Computed values

formula, symmetry, case, experiment, theory, remark, result
TiSiCO6, P2, -, -, DFT-PBE, -, mean electron mass 2.55 electron masses
Ag2PbSiO4, Pmmm, -, -, PBE+D3(BJ), -, volume 13 Å³ per atom
Sr2HfTiO6, Pmm2, -, -, DFT (r2SCAN), -, energy of formation -3.5 eV per atom
WS2, -, "2D form, +2% in-plane biaxial strain", -, DFT (r2SCAN), -, electron affinity 4.4 eV
hcp Fe, -, ε_biax = +0.5% in the (0001) plane, -, DFT-PBEsol, without LO-TO splitting, top optical phonon 342 cm⁻¹
Sr2SiMnO6, P-3m1, -, -, CHGNet 0.3.0 (machine-learned potential), not the ground state, elastic constant C11 144.0 GPa; elastic constant C12 57.62 GPa; elastic constant C13 28.31 GPa; elastic constant C33 278.3 GPa; elastic constant C44 -2.69 GPa
wurtzite AlAs, -, -, "AlAs (F-43m): Knoop hardness 5 GPa, longitudinal speed of sound 5.7 km/s (approximate, derived from GaAs/AlAs superlattice line frequencies with elastic model, along growth axis, Raman folded acoustic phonons); AlAs (zincblende, F-43m): Poisson's ratio 0.3", DFT-PBEsol, -, elastic constant C33 146.5 GPa; elastic constant C44 30.79 GPa; Poisson's ratio (Hill average) 0.277; Vickers hardness (empirical estimate) 5.715 GPa; longitudinal speed of sound in a polycrystal 5.772 km/s; transverse speed of sound in a polycrystal 3.205 km/s
LaMnPb2, I4/mmm, -, -, SCAN, not the ground state, net moment 1.1 μB per atom
Ti2Mo2CN3, P3m1, uniaxial strain ε = -1.5% along [0001], -, WC, doubtful, density of states within about 0.2 eV of the Fermi level 0.617 states/eV per atom; spin polarisation near the Fermi level -12.01 %; largest spin moment on one atom 0.337 μB
Cu2CdZnO4, Cm, -, -, DFT-PBEsol, -, calculated band gap 0.0 eV
SrSn2As2, R-3m, ε_biax = -0.8% in the (0001) plane, -, revPBE+D3(BJ), -, lowest optical phonon at the zone centre (negative if imaginary) 71.38 cm⁻¹
Sb2Te3, R-3m, -, volume 31.24 Å³/atom (diffraction), CHGNet 0.3.0+D3(BJ) (machine-learned potential), -, volume 32 Å³ per atom